Calculated properties

Ge₃C (No. 115) was studied in PET-OMAD-S (machine-learned potential), where its elastic tensor component C44 equals 78.39 GPa, its Hill-averaged Poisson ratio equals 0.265, its Vickers hardness (empirical model) equals 8.675 GPa, its longitudinal wave speed c_L in a polycrystal equals 5.626 km/s, its polycrystalline shear wave velocity equals 3.180 km/s and its Θ_D (elastic) equals 411.1 K. Within DFT (PBEsol), silver indium telluride (No. 122) is found to have an elastic tensor component C44 of 20.19 GPa, a Γ-point frequency of the computational cell's topmost phonon branch of 165.1 cm-1, a Hill-averaged Poisson ratio of 0.354, a longitudinal wave speed c_L in a polycrystal of 3.259 km/s, a polycrystalline shear wave velocity of 1.550 km/s and a Θ_D (elastic) of 161.9 K. When it is measured, the longitudinal speed of sound is 3.12 km/s (at room temperature, by ultrasonic pulse-echo, on a polycrystal), the transverse speed of sound is 1.516 km/s (diamond-like, ceramic, ultrasonic resonance interference) and the Debye temperature is 156 K (chalcopyrite, calorimetric, 0 K value, low-temperature specific heat).